In experiments on CoPt (P4/mmm), the net moment is 1.2 μB/atom. With MS2, we obtain for L10 CoPt (P4/mmm) a net magnetization of 1.11 μ_B/atom. Calculations on PbVO3 (P4mm) (+1.6% biaxial strain in the (110) plane) with HSE06 yield a net magnetization of 0.20 μ_B/atom. With r²SCAN, we obtain for CaNiSi2O6 clinopyroxene (+2% [001] uniaxial strain, lateral dimensions fixed) a net magnetization of 0.20 μ_B/atom. With SCAN, we obtain for Sr2RuTaO6 (P4/mmm) a net magnetization of 0.11 μ_B/atom.